Calculated properties

According to HSE06+D3, LaFCl2 in R3m has a mean electron effective mass of 1.26 m_e.

In the lab, PtS2 (P-3m1) shows a = 3.54, c = 5.02 Å (CdI2 type (C6)) and a density of 7.66 g/cm³ (hexagonal, powder). According to HSE06+D3, 1T-PtS2 in P-3m1, no. 164 has a lattice constant a of 3.534 Å, a lattice constant c of 5.121 Å, a density of 7.771 g/cm³, a mean distance to the nearest neighbour of 2.371 Å, a shortest distance from S to its first shell of neighbours of 2.371 Å and a longest distance from S to its first shell of neighbours of 2.371 Å.

According to rVV10, C7H5BrO2 in P21 has a mean electron effective mass of 4.14 m_e.

At the EV93 level, C8H6Cl4 in P-1, no. 2 (at the lattice parameters of C8H6Br4) (remark: doubtful) shows a mean electron effective mass of 3.47 m_e.

At the r²SCAN level, barium bismuth arsenide (Ba3BiAs4) in Immm, no. 71 (+2.25% uniaxial strain parallel to [001]) (remark: doubtful) shows a density of states within about 0.2 eV of the Fermi level of 0.301 states/eV per atom.

At the MACE-MPA-0 (machine-learned potential) level, Ru7Ir intermetallic in P-6m2, no. 187 shows an elastic constant C44 of 185.1 GPa, a Poisson's ratio (Hill average) of 0.255, a longitudinal speed of sound in a polycrystal of 6.947 km/s, a transverse speed of sound in a polycrystal of 3.984 km/s and an elastic Debye temperature of 547.6 K.

At the r²SCAN level, Pt2NiAg3 intermetallic in C2/m, no. 12 (at the lattice parameters of Pt2NiCu3) shows a density of states within about 0.2 eV of the Fermi level of 0.470 states/eV per atom, a shear modulus (Hill average) of 111.5 GPa, a Young's modulus (Hill average) of 307.2 GPa, a Poisson's ratio (Hill average) of 0.378, a longitudinal speed of sound in a polycrystal of 5.806 km/s and a transverse speed of sound in a polycrystal of 2.575 km/s.

At the EV93 level, C8H8P2Se2 in C2/c, no. 15 (at p = 3 GPa) (remark: doubtful: so small a gap may close between the k-points) shows a calculated band gap of 0.04 eV.

At the MS0 level, scandium sulfide (Sc2S) in P63mc, no. 186 shows a volume of 20.9 Å³/atom.

Measurements on unstrained MgTa2O6 (P42/mnm) find a volume of 11.38 Å³/atom (diffraction). According to GGA-PBEsol, trirutile MgTa2O6 (under biaxial strain of -1.5% in the (001) plane) has a volume of 11.2 Å³/atom.

According to r²SCAN, SrCaCu2Al6 intermetallic in Amm2, no. 38 has a density of 3.534 g/cm³, a mean distance to the nearest neighbour of 2.630 Å, a lattice constant a of 5.947 Å, a lattice constant b of 5.943 Å, a lattice constant c of 11.08 Å and a mean distance from the Cu site to its 5 nearest neighbours of 2.501 Å.

According to r²SCAN+D3(BJ), C4H10Se in P1, no. 1 has a volume of 9.1 Å³/atom.

According to r²SCAN, MgZnHg2SeTe3 in Amm2, no. 38 has a hole mass (harmonic mean over directions) of 0.407 m_e and an energy relative to the Pmm2 order of 2.719 meV/atom.

At the LDA (VWN) level, beryllium selenide (BeSe2) in Pnnm, no. 58 (at p = 2 GPa) (remark: doubtful: the gap is so narrow that the bands may be crossed or inverted) shows a calculated smallest direct gap of 0.362 eV.

According to GGA-PBEsol, AlGaSnBi2 intermetallic in P4/nmm, no. 129 has a lattice constant a of 3.883 Å, a lattice constant c of 16.99 Å, a density of 8.211 g/cm³ and a mean distance to the nearest neighbour of 2.992 Å.

According to r²SCAN, Ba2Pd6GeAs in R-3m, no. 166 has an elastic constant C33 of 123.2 GPa, an elastic constant C44 of 20.99 GPa, a Poisson's ratio (Hill average) of 0.377, a longitudinal speed of sound in a polycrystal of 3.927 km/s, a transverse speed of sound in a polycrystal of 1.748 km/s and an elastic Debye temperature of 210.3 K.

In experiments on LaGe (Cmcm), the volume is 26.46 Å³/atom (diffraction). At the r²SCAN level, lanthanum germanide (LaGe) in F-43m, no. 216 shows a volume of 39.4 Å³/atom.

According to r²SCAN, PbHg2SnS4 in Pmmm has a density of 7.678 g/cm³, a mean distance to the nearest neighbour of 2.824 Å, a lattice constant a of 4.020 Å, a lattice constant b of 5.690 Å, a lattice constant c of 8.087 Å and a mean distance from the Hg site to its 6 nearest neighbours of 2.849 Å.

At the r²SCAN level, SiSn in P-3m1, no. 164 (-1% uniaxial strain parallel to [11-20]) (remark: doubtful) shows a calculated band gap of 0.41 eV.

At the r²SCAN level, Mg4Ag2Au4InPb in P2/m shows a volume of 19.0 Å³/atom.

In the lab, unstrained Cu2GeS3 (Cc) shows a band gap of 1.65 eV (powder, 295 K, quantum-efficiency edge). At the HSE level, Cu2GeS3 in Imm2 (+1% biaxial strain in the (001) plane) (remark: doubtful) shows a calculated band gap of 0.63 eV.

At the r²SCAN+D3(BJ) level, CSe2 in P42/mnm, no. 136 (at p = 4 GPa) shows a mean electron effective mass of 0.60 m_e.

According to r²SCAN, calcium bismuth niobium oxide (Ca2BiNbO6) in C2/m, no. 12 (-2% uniaxial strain parallel to [010]) (remark: doubtful) has a mean electron effective mass of 0.50 m_e.

At the HSE level, cesium silver gold selenide (CsAgAu2Se2) in C2/m, no. 12 shows a calculated smallest direct gap of 2.954 eV and a hole mass (harmonic mean over directions) of 0.551 m_e.